First-principles data

Sr$_{2}$CuNi$_{3}$Sb$_{4}$ in P$\bar{4}$m2
functional: MS-B86bl
electronic density of states near the Fermi level (within about 0.4 eV): 0.490 states/eV per atom

Sc$_{4}$Mn$_{4}$Pb$_{3}$Si in I4mm
functional: MACE-MPA-0 (machine-learned potential)
ΔH$_{f}$: -0.2 eV/atom

gadolinium oxyorthosilicate (Gd$_{2}$SiO$_{5}$) in P2$_{1}$/c, Si-site As ($\mathrm{As_{Si}}$), 1 in every 4 substituted
functional: HSE06 hybrid DFT
calculated largest energy gap near the Fermi level: 2.426 eV
calculated HOMO-LUMO gap: 2.118 eV
total spin magnetic moment of the cell: 57 μ_B
highest spin moment of any atom: 6.955 μ_B
experiment: undoped Gd2SiO5 (P21/c): band gap = 5.95 eV

Fr$_{2}$KCdF$_{6}$ in I4/m, neutral F vacancy ($\mathrm{V_{F}}$) (site 2 of 2), relative to the pure elements, supercell of 30 atoms
functional: r2SCAN+SOC
remark: doubtful: it includes the strain energy of another functional's geometry
defect formation energy: 0.7 eV